According to GFN1-xTB (tight binding), B3N2As (space group P3m1) (at 8 GPa) has a computed band gap of 1.03 eV.
According to HISS, CdHg3Te4 (space group R3m) (at 1.5 GPa) has a computed band gap of 0.64 eV.
According to B3LYP, MgCd2Zn3S6 (space group P3m1) has a computed band gap of 2.78 eV.
At the HSE06+D3(BJ) level, InTe (indium monotelluride) (space group R3m) shows a computed band gap of 0.83 eV. Experimentally, InTe (I4/mcm) has a band gap of 0.22 eV (polycrystal, optical absorption).
At the HSE06 hybrid DFT level, La2Au4ZnGaIn2 (space group C222) shows a computed band gap of 0.00 eV.
According to HSE06 hybrid DFT, InGaP2 (space group R3m) (on the lattice of InGaAs2) has a computed band gap of 0.90 eV. In experiments on InGaP2 (phase not stated), the band gap is 1.83 eV (p-type layer in tandem cell).
At the WC level, CaHfPt2 (space group P4/mmm) (on the lattice of CaHfNi2) shows a computed band gap of 0.00 eV.
According to B1WC, SiO2 (silica) (space group C2221) has a computed band gap of 7.43 eV. Measurements on SiO2 (quartz, P3121) find a band gap of 9.0 eV (approximate).
According to HSE06 hybrid DFT, Cu2ZnGeSeSTe2 (space group Cm) (on the lattice of Cu2ZnSiSeSTe2) (remark: doubtful) has a computed band gap of 0.50 eV.
According to DD-PBE0+SOC, ScBi2S4Br (space group C2/m) has a computed band gap of 2.04 eV.
At the r2SCAN meta-GGA level, Cu3AuZn4 (space group P4/mmm) shows a computed band gap of 0.00 eV.
At the HSE03 level, SrRu2Si2 (space group I4/mmm) shows a computed band gap of 0.00 eV.
At the DSH level, B1 barium oxide (+2.4% uniaxial strain along [001]) shows a computed band gap of 4.57 eV. When unstrained BaO (Fm-3m) is measured, the band gap is 4.2 eV (single crystal).
At the DD-r2SCANH level, KNa3TiS4 (space group P-43m) shows a computed band gap of 5.41 eV.
According to HSE06 hybrid DFT, V2WMo (space group Fm-3m) (at 6 GPa) has a computed band gap of 0.00 eV.
At the DFT-LDA level, SC16 aluminum arsenide shows a computed band gap of 0.33 eV. When AlAs (F-43m) is measured, the band gap is 2.16 eV.
According to HSE06+D3, body-centered cubic sulfur hexafluoride (at 8 GPa) has a computed band gap of 9.61 eV.
According to HSE06 hybrid DFT, Mo2TiS3Se3 (space group P3m1) (on the lattice of Hf2TiS3Se3) has a computed band gap of 0.00 eV.
At the HSE06 hybrid DFT level, AgInAt4 (space group I-4) (-1.6% biaxial strain in the (001) plane) shows a computed band gap of 2.09 eV.
At the HISS level, Sr4As2BrI (space group R-3m) shows a computed band gap of 2.41 eV.
At the M06-SX level, Zn4P2IBr (space group I-4) shows a computed band gap of 2.87 eV.
According to AM05, Li3TaO4 (space group I-42m) (on the lattice of Li3VO4) has a computed band gap of 5.59 eV. In the lab, unstrained Li3TaO4 (alloy, Fm-3m) shows a band gap of 4.65 eV.
According to r2SCAN meta-GGA, TiPtAl2 (space group P4/mmm) has a computed band gap of 0.00 eV.
At the PBEsol+DMFT level, Mn2Co4In5Ga (space group I4/mmm) shows a computed band gap of 0.00 eV.